DFT results

HSE06 hybrid DFT predicts that W2Be2SiC4 [P3m1] has a cell volume per atom of 9.0 Å³/atom.

HSE06 hybrid DFT predicts that InN has a cell volume per atom of 15.4 Å³/atom. Experiment gives InN (P63mc) a volume of 15.39 Å³/atom (diffraction).

r2SCAN meta-GGA gives BaB3N3F2 [P-3] a magnetization M of 0.00 μB per atom.

r2SCAN+U predicts that monoclinic double perovskite Pb2CoTeO6 [P2_1/c] has a bulk modulus K of 137 GPa.

r2SCAN meta-GGA predicts that Sr2CaGa8 [Immm] has a cell volume per atom of 22.6 Å³/atom.

r2SCAN, from the Fermi surface gives PtAu3H [R3m] a mean plasma energy ħω_p of 7.64 eV.

r2SCAN meta-GGA predicts that Pb2Hf7O16 [R-3] has a magnetization M of 0.00 μB per atom.

r2SCAN meta-GGA gives Tc5Si3 [P4/mmm] a magnetization M of 0.00 μB per atom.